{"compound": "orthorhombic zirconium oxide (ZrO₂)", "space_group": "Pnma, no. 62", "method": "r2SCAN", "V/N [Å³/atom]": 11.9, "expt.": "ZrO2 (P21/c): volume 11.73 Å³/atom (298 K, diffraction)"}
{"compound": "hexagonal Li-Pd-Pt compound Li₂PdPt", "space_group": "P6̄m2, no. 187", "method": "r2SCAN", "V/N [Å³/atom]": 13.6}